15R-zinc sulphide by DFT (PBE) => lowest q = 0 optical phonon frequency ν<sub>opt</sub> (minus sign if imaginary) 48.20 cm^-1, direction-averaged optical dielectric constant 5.915, static refractive index n(0) averaged over directions 2.432, extraordinary minus ordinary refractive index 0.010 [measured: ZnS (F-43m): electronic permittivity = 5.13; ZnS (wurtzite, P63mc): size of the birefringence = 0.02; ZnS (zincblende, F-43m): refractive index = 2.25 (at 10600 nm)]
CuPt-ordered In<sub>0.5</sub>Ga<sub>0.5</sub>P, -1% biaxial strain parallel to (0001) by DFT (PBE) => lowest q = 0 optical phonon frequency ν<sub>opt</sub> (minus sign if imaginary) 64.07 cm^-1
AlGa3N4 (P3m1) by GFN1-xTB (tight binding) => lowest q = 0 optical phonon frequency ν<sub>opt</sub> (minus sign if imaginary) 72.41 cm^-1
BaAg<sub>5</sub> (P6/mmm) by DFT (PBEsol) => lowest q = 0 optical phonon frequency ν<sub>opt</sub> (minus sign if imaginary) 33.46 cm^-1
TaRe (Cmmm), +0.5% uniaxial strain parallel to [010] by DFT (LDA) => lowest q = 0 optical phonon frequency ν<sub>opt</sub> (minus sign if imaginary) 141.9 cm^-1
GaAlN2 (P3m1) by revPBE => lowest q = 0 optical phonon frequency ν<sub>opt</sub> (minus sign if imaginary) 179.4 cm^-1
6H-cadmium iodide (P-3m1), +3% biaxial strain parallel to (0001) by PET-OMAD-S+D3(BJ) (machine-learned potential) => lowest q = 0 optical phonon frequency ν<sub>opt</sub> (minus sign if imaginary) 19.56 cm^-1
ordered W<sub>0.5</sub>Mo<sub>0.5</sub> (Cmmm), +1.5% uniaxial strain parallel to [001] by DFT (PBE) => lowest q = 0 optical phonon frequency ν<sub>opt</sub> (minus sign if imaginary) 131.5 cm^-1
HgInGaTe<sub>4</sub> (I-4), under biaxial strain of +2.25% in the (001) plane, other dimensions fixed by PET-OMAD-S (machine-learned potential) => lowest q = 0 optical phonon frequency ν<sub>opt</sub> (minus sign if imaginary) 38.89 cm^-1
R8 silicon (R-3), +1% uniaxial strain parallel to [0001] by Stillinger-Weber (force field) => lowest q = 0 optical phonon frequency ν<sub>opt</sub> (minus sign if imaginary) 116.6 cm^-1
WMoS<sub>3</sub>Te (P3m1), under biaxial strain of +3% in the (0001) plane, other dimensions fixed by PBE+D3(BJ) => lowest q = 0 optical phonon frequency ν<sub>opt</sub> (minus sign if imaginary) 29.56 cm^-1
CuAu-I Ga<sub>0.5</sub>Al<sub>0.5</sub>As by DFT (PBE) => lowest q = 0 optical phonon frequency ν<sub>opt</sub> (minus sign if imaginary) 87.26 cm^-1
Zn<sub>3</sub>SeTe<sub>2</sub> (P3m1) by PBE+D3 => lowest q = 0 optical phonon frequency ν<sub>opt</sub> (minus sign if imaginary) 59.92 cm^-1
Hf<sub>6</sub>AlC<sub>7</sub> (R-3m) by SevenNet-0 (machine-learned potential) => lowest q = 0 optical phonon frequency ν<sub>opt</sub> (minus sign if imaginary) 53.11 cm^-1
Ni<sub>2</sub>Zn<sub>2</sub>SbAs (P4mm), -1% uniaxial strain parallel to [001] by PET-OMat-S (machine-learned potential) => lowest q = 0 optical phonon frequency ν<sub>opt</sub> (minus sign if imaginary) 83.17 cm^-1
Al<sub>3</sub>As<sub>2</sub>Sb (P3m1), +1.5% biaxial strain parallel to (10-10) by DFT (r2SCAN) => lowest q = 0 optical phonon frequency ν<sub>opt</sub> (minus sign if imaginary) 58.31 cm^-1
MoSeTe (R3m), shear strain of +1.5% between the [1-100] and [0001] directions by PBE+D3(BJ) => lowest q = 0 optical phonon frequency ν<sub>opt</sub> (minus sign if imaginary) 138.1 cm^-1, direction-averaged optical dielectric constant 16.82, static refractive index n(0) averaged over directions 4.101
Nb<sub>5</sub>CN<sub>4</sub> (R-3m) by PET-MAD-S 1.6 (machine-learned potential) => lowest q = 0 optical phonon frequency ν<sub>opt</sub> (minus sign if imaginary) 84.18 cm^-1
CrVP<sub>2</sub> (P-3m1) by PET-OMat-S (machine-learned potential) => lowest q = 0 optical phonon frequency ν<sub>opt</sub> (minus sign if imaginary) 237.8 cm^-1
wurtzite MgO (P63mc), +1.5% biaxial strain in the (11-20) plane by DFT (PBEsol) => lowest q = 0 optical phonon frequency ν<sub>opt</sub> (minus sign if imaginary) 181.2 cm^-1
SnSe, sheet, +2.4% biaxial strain in its plane by DFT (PBE) => lowest q = 0 optical phonon frequency ν<sub>opt</sub> (minus sign if imaginary) 47.86 cm^-1
tetragonal SrHfO3 (I4/mcm) by DFT (PBEsol) => lowest q = 0 optical phonon frequency ν<sub>opt</sub> (minus sign if imaginary) -71.10 cm^-1, direction-averaged optical dielectric constant 4.444, static refractive index n(0) averaged over directions 2.108, extraordinary minus ordinary refractive index 0.033
PbCdSeTe (R3m) by PET-OMat-S (machine-learned potential) => lowest q = 0 optical phonon frequency ν<sub>opt</sub> (minus sign if imaginary) 43.76 cm^-1
NbWS<sub>3</sub>Se (P3m1) by GFN1-xTB (tight binding) => lowest q = 0 optical phonon frequency ν<sub>opt</sub> (minus sign if imaginary) 12.71 cm^-1
TiTaAl<sub>2</sub> (Pmmm), P = 3 GPa by SevenNet-0 (machine-learned potential) => lowest q = 0 optical phonon frequency ν<sub>opt</sub> (minus sign if imaginary) 87.63 cm^-1
Ba<sub>2</sub>Sr<sub>2</sub>Sn<sub>3</sub>Si<sub>5</sub> (Cm) by MACE-MPA-0 (machine-learned potential) => lowest q = 0 optical phonon frequency ν<sub>opt</sub> (minus sign if imaginary) 34.90 cm^-1
Zr<sub>3</sub>Co<sub>3</sub>Ge<sub>2</sub>Si (P-62m) by PET-OMat-S (machine-learned potential) => lowest q = 0 optical phonon frequency ν<sub>opt</sub> (minus sign if imaginary) 62.56 cm^-1
CSi<sub>3</sub> (R-3m) by DFT (r2SCAN) (remark: doubtful: differences from other cells or methods may come from unequal k-meshes, smearings or other settings) => lowest q = 0 optical phonon frequency ν<sub>opt</sub> (minus sign if imaginary) -120.9 cm^-1
SrMgH4 (Cmc21) by DFT (PBE) => lowest q = 0 optical phonon frequency ν<sub>opt</sub> (minus sign if imaginary) 81.31 cm^-1, direction-averaged optical dielectric constant 4.122
ruthenium (Ru), -3% biaxial strain parallel to (10-10) by EAM (force field) => lowest q = 0 optical phonon frequency ν<sub>opt</sub> (minus sign if imaginary) 92.28 cm^-1
selenium (Se) (P3<sub>1</sub>21), +3% biaxial strain parallel to (0001) by r²SCAN+rVV10 => lowest q = 0 optical phonon frequency ν<sub>opt</sub> (minus sign if imaginary) 100.0 cm^-1
GaAl<sub>2</sub>P<sub>3</sub> (Imm2) by PET-OMat-S (machine-learned potential) => lowest q = 0 optical phonon frequency ν<sub>opt</sub> (minus sign if imaginary) 114.3 cm^-1